First-principles data

Crystal & Space group & System & Functional & Result & measured \\
\hline
chalcopyrite CuInSe2 & I-42d & temperature: 300 & Boltzmann equation in the hybrid HSE06 & mean lattice thermal conductivity at 300 K by the Boltzmann equation in HSE06 6.85 W/(m K); lattice thermal conductivity in its worst direction at 300 K by the Boltzmann equation in HSE06 6.64 W/(m K); ratio of the best direction's lattice thermal conductivity to the worst's at 300 K by the Boltzmann equation in HSE06 1.09; mean width of the phonons, as a share of their frequency, at 300 K by the Boltzmann equation in HSE06 3.12 %; share of the lattice thermal conductivity that is tunnelling between modes at 300 K by the Boltzmann equation in HSE06 1.84 % & thermal conductivity = 3.7 W/(m K) (chalcopyrite, 300 K) \\
CaAl4O7 & Pnma & - & r2SCAN & volume 14.0 Å³ per atom & CaAl4O7 (C2/c): volume = 12.32 Å³/atom (diffraction) \\
1T-NbSe₂ & - & - & r2SCAN+rVV10 & net magnetic moment 0.00 μB per atom & - \\
orthorhombic Cd₂ZnS₃ & Imm2 & - & HSE06 & theoretical least direct gap 2.35 eV; density 4.55 g/cm³; energy above competing phases 12 meV/atom & - \\
trigonal LiMgAlH₆ & P321 & - & r2SCAN & density 1.35 g/cm³; energy above competing phases -12 meV/atom; cohesive energy 2.57 eV/atom & - \\
tetragonal In₄GeSb₂Te & I4̄2m & gap: G0W0, wavelength: 193, period: 100, width: 30, height: 150 & r2SCAN+rVV10 with the gap of G0W0@r2SCAN, with independent particles & film's refractive index n at 193 nm 0.90; film's extinction coefficient k at 193 nm 2.17 & - \\
Cu2SiSe3 & Cc & - & HSE06 & theoretical least direct gap 1.40 eV; theoretical band gap with spin-orbit coupling 1.36 eV & - \\
orthorhombic Mg₂InPN₄ & Pmn2₁ & - & derived from AMSET without the carriers' screening of phonons (r2SCAN's bands fitted to HSE06's, with spin-orbit coupling), and from the phonons' Boltzmann equation (r2SCAN) & peak figure of merit with holes at 900 K for the lattice scaled from 300 K 0.0338 & - \\
trigonal Hf₂Zr₂O & P3̄m1 & - & r2SCAN & volume 18.7 Å³ per atom & - \\
cubic MgCo₂ & Fd3̄m & - & r2SCAN+DMFT at 600 K with a fixed double counting, paramagnetic, from the conductivity under 0.5 eV & plasma energy of the conductivity under 0.5 eV by DMFT 4.89 eV & - \\
(202̄1) hexagonal MgHgIn surface & P6̄2m & - & r2SCAN & surface energy 0.51 J/m² & - \\
spinel ZnSc₂Se₄ & - & temperature: 600, carriers: electrons, doping: 19 & r2SCAN's bands with HSE06's correction to the gap (with spin-orbit coupling) & theoretical band gap with spin-orbit coupling 0.85 eV & ZnSc2Se4 (Fd-3m): band gap = 1.35 eV (powder, diffuse reflectance) \\
rhombohedral Ba₃SeO₆ & R3̄ & - & r2SCANh & theoretical band gap 4.56 eV & - \\
BiThTe & P4/nmm & (111) surface & r2SCAN+rVV10 & work function 3.44 eV & - \\
cubic Rb₂Sn₂S₃ & I2₁3 & - & r2SCAN+rVV10 & shear modulus 3 GPa; Young's modulus 7 GPa & - \\
ZnTiN2 & Pna21 & - & r2SCAN & electronic permittivity 7.25; lowest optical vibration at Γ 124 cm⁻¹; highest vibration at Γ, with the longitudinal shift 821 cm⁻¹; mean frequency of the polar vibrations 407 cm⁻¹ & - \\